Simulation summary

1. intermetallic ErAuSn in F-43m: CHGNet 0.3.0 (machine-learned potential) mean atomic volume 25 Å³/atom [experiment: volume = 24.02 Å³/atom (diffraction)]
2. lithium titanium molybdenum oxide Li2TiMoO6 in P4/mmm: PET-MAD-S 1.6 (machine-learned potential) mean atomic volume 11 Å³/atom
3. lanthanum niobate in Cmmm: SCAN mean atomic volume 15 Å³/atom [experiment: LaNbO4 (C2/c): volume = 13.95 Å³/atom (diffraction)]
4. In3GaSbAs3 in Pmm2, +2% biaxial strain in the (001) plane: PET-OMat-S+D3(BJ) (machine-learned potential) mean atomic volume 29 Å³/atom
5. lithium cadmium zinc fluoride Li2CdZnF6 in R3, under uniaxial strain of +0.8% in the [11-20] direction: WC mean atomic volume 11 Å³/atom
6. wurtzite zinc sulfide: DFT (PBE) mean atomic volume 20 Å³/atom [experiment: volume = 19.81 Å³/atom (diffraction)]
7. AlAs2Ga2P in P3m1: r2SCAN meta-GGA mean atomic volume 22 Å³/atom
8. intermetallic NiSn4 in Ccce: DFT (PBE) mean atomic volume 24 Å³/atom
9. ordered W0.5Mo0.5S2 in P-6m2, at p = 0.5 GPa: DFT-LDA mean atomic volume 17 Å³/atom
10. Heusler CuRh2Sn in Fm-3m, +1.2% equibiaxial strain in (001): DFT (PBEsol) mean atomic volume 15 Å³/atom [experiment: unstrained CuRh2Sn (Fm-3m): volume = 14.51 Å³/atom (diffraction)]
11. half-Heusler PtSnTi in F-43m, -1.5% equibiaxial strain in (001): DFT (PBE) mean atomic volume 20 Å³/atom [experiment: unstrained PtSnTi (F-43m): volume = 19.48 Å³/atom (diffraction)]
12. Zr3N4 in Fd-3m: MACE-MPA-0 (machine-learned potential) mean atomic volume 14 Å³/atom [experiment: Zr3N4 (I-43d): volume = 10.94 Å³/atom (diffraction)]
13. intermetallic AgAuSn in I4/mmm: DFT (PBEsol) mean atomic volume 20 Å³/atom
14. CrBiMoSb3 in Pm, +1.2% uniaxial strain along [100]: MACE-MPA-0 (machine-learned potential) mean atomic volume 24 Å³/atom
15. As2B4GaN3 in R3m: GFN1-xTB (tight binding) mean atomic volume 10 Å³/atom
16. Cd3SeTe2 in Cm, under uniaxial strain of +1% in the [001] direction: DFT (PBEsol) mean atomic volume 32 Å³/atom